Calculated properties

Calculations on TlLaTe2 [R-3m] with r2SCAN+rVV10 yield a net spin moment of 0.00 Bohr magnetons per atom. With DFT (r2SCAN), we obtain for NbBO4 [I-4] a mean atomic volume of 17.7 Å³/atom. Experimentally, NbBO4 (I41/amd) has a volume of 8.81 Å³/atom (diffraction). With DFT-PBEsol, we obtain for ZrCo2Si2 [I4/mmm] a smallest principal value of the phonon-limited resistivity tensor at 300 K of 7.46 μΩ·cm, a resistivity anisotropy ρ_max/ρ_min of 2.36 and an electrical resistivity of a square nanowire 8 nm wide at 300 K of 15.3 μΩ·cm. Calculations on lithium tetrahydroborate [F-43m] with r2SCAN, static, by perturbation theory yield a powder average of the second-order non-linear coefficient d at zero frequency of 0.08 pm/V and a static SHG d_max (parallel polarizations) of 0.11 pm/V. With r2SCAN+rVV10, we obtain for Ca3AsN [P63/mmc] (remark: without LO-TO splitting) a highest-frequency Γ mode without LO–TO splitting of 647 cm⁻¹. Calculations on Ge2OCl2 [C2/m] with r2SCAN+rVV10 yield a volumetric mass density of 3.24 g cm⁻³ and an E_coh of 3.77 eV atom⁻¹. With phonons alone in PBEsol, at 300 K, we obtain for Mg2PdPt [P4/mmm] a 300 K mean free path of conduction electrons of 42.6 nm. With DFT (r2SCAN), we obtain for K2Lu2SnO6 [Cmcm] a mean atomic volume of 16.2 Å³/atom.